{"formula": "Pb2HfZrS6", "sg": "Pmc21, no. 26", "xc": "DFT (LDA)", "volume [Å3/atom]": 22.1}
{"formula": "MnCoP", "sg": "Pnma", "xc": "DFT (PBE)", "volume [Å3/atom]": 11.4, "lab value": "volume = 11.64 Å³/atom (diffraction)"}
{"formula": "In4GaAs2Sb3", "sg": "Cm", "xc": "SevenNet-0+D3(BJ) (machine-learned potential)", "volume [Å3/atom]": 30.9}
{"formula": "GeSi9", "sg": "Cm", "xc": "DFT (PBEsol)", "volume [Å3/atom]": 20.3}
{"formula": "α-molybdenum diboride", "sg": "P6/mmm, no. 191", "xc": "MACE-MPA-0 (machine-learned potential)", "volume [Å3/atom]": 8.8, "lab value": "volume = 8.36 Å³/atom (diffraction)"}
{"formula": "Sc2InGaN4", "sg": "Pmm2, no. 25", "xc": "PET-OMat-S (machine-learned potential)", "volume [Å3/atom]": 11.5}
{"formula": "W2AlN", "sg": "P63/mmc, no. 194", "xc": "DFT (PBE)", "volume [Å3/atom]": 13.0}
{"formula": "MnCoBi2Sb2", "sg": "Pm", "xc": "DFT (PBE)", "volume [Å3/atom]": 23.1}
{"formula": "Ir4Pt2CoNiSi8", "sg": "Cm", "xc": "DFT (LDA)", "volume [Å3/atom]": 13.6}
{"formula": "LaYTaNbO8", "sg": "C2", "xc": "MACE-MPA-0+D3(BJ) (machine-learned potential)", "volume [Å3/atom]": 13.2}
{"formula": "titanium monosulfide", "sg": "P-6m2, no. 187", "xc": "DFT (PBE)", "volume [Å3/atom]": 14.9, "lab value": "TiS (R-3m): volume = 14.86 Å³/atom (diffraction)"}
{"formula": "Ge2SnSiO8", "sg": "P1", "xc": "DFT (PBE)", "volume [Å3/atom]": 16.5}
{"formula": "InGa2Se2S", "sg": "Cm", "xc": "PBE+D3(BJ)", "volume [Å3/atom]": 25.1}
{"formula": "In2GaN3", "sg": "P3m1", "xc": "DFT (PBEsol)", "volume [Å3/atom]": 14.1}
{"formula": "Cs4Br3Cl", "sg": "Im-3m", "xc": "DFT (PBEsol)", "volume [Å3/atom]": 37.2}
{"formula": "SrZn2N2", "sg": "P2/m", "xc": "DFT (PBEsol)", "volume [Å3/atom]": 14.5}
{"formula": "L12 Zr3Al", "xc": "DFT (PBE)", "volume [Å3/atom]": 21.0, "lab value": "volume = 21.18 Å³/atom (diffraction)"}
{"formula": "3R-MoTe2", "sg": "R3m", "xc": "PBE+D2", "volume [Å3/atom]": 25.4, "lab value": "MoTe2 (P63/mmc): volume = 24.96 Å³/atom (diffraction)"}
{"formula": "HfSnSe2S2", "sg": "Cm, no. 8", "xc": "MACE-MPA-0+D3(BJ) (machine-learned potential)", "volume [Å3/atom]": 23.4}
{"formula": "Cd3ZnS2Se2", "sg": "Cm", "xc": "Stillinger-Weber (force field)", "volume [Å3/atom]": 25.0}
{"formula": "tetragonal tungsten trioxide", "sg": "P4/nmm, no. 129", "xc": "PET-OMAD-S (machine-learned potential)", "volume [Å3/atom]": 13.9, "lab value": "volume = 13.83 Å³/atom (diffraction)"}
{"formula": "silicon-I", "xc": "DFT (PBEsol)", "volume [Å3/atom]": 20.1, "lab value": "volume = 20.02 Å³/atom (diffraction)"}
{"formula": "terbium vanadate", "sg": "I41/amd, no. 141", "xc": "DFT (PBE)", "volume [Å3/atom]": 13.9, "lab value": "volume = 13.58 Å³/atom (diffraction)"}
{"formula": "Ti3Zr2N5", "sg": "C2/m", "xc": "DFT (PBEsol)", "volume [Å3/atom]": 10.4}
{"formula": "Co", "sg": "Fd-3m", "xc": "MACE-MPA-0 (machine-learned potential)", "volume [Å3/atom]": 11.5, "lab value": "Co (Fm-3m): volume = 11.13 Å³/atom (291 K, diffraction)"}
{"formula": "HfZrTi2O8", "sg": "Pm, no. 6", "xc": "PET-MAD-S 1.6+D3(BJ) (machine-learned potential)", "volume [Å3/atom]": 11.5}
{"formula": "Cu2ZnSnSeS3", "sg": "P1, no. 1", "xc": "DFT (PBEsol)", "volume [Å3/atom]": 20.3}
{"formula": "PbGe", "sg": "F-43m", "xc": "PET-OMat-S (machine-learned potential)", "volume [Å3/atom]": 33.5}
{"formula": "LiGa3", "sg": "Pm-3m, no. 221", "xc": "PET-OMat-S (machine-learned potential)", "volume [Å3/atom]": 16.9}
{"formula": "body-centered cubic molybdenum", "xc": "MACE-MPA-0 (machine-learned potential)", "volume [Å3/atom]": 15.6, "lab value": "volume = 15.59 Å³/atom (diffraction)"}
{"formula": "NaLiCl2", "sg": "P4/mmm", "xc": "PET-OMAD-S+D3(BJ) (machine-learned potential)", "volume [Å3/atom]": 18.4}
{"formula": "Mg3ZnCdO5", "sg": "P2/m", "xc": "SevenNet-0 (machine-learned potential)", "volume [Å3/atom]": 10.6}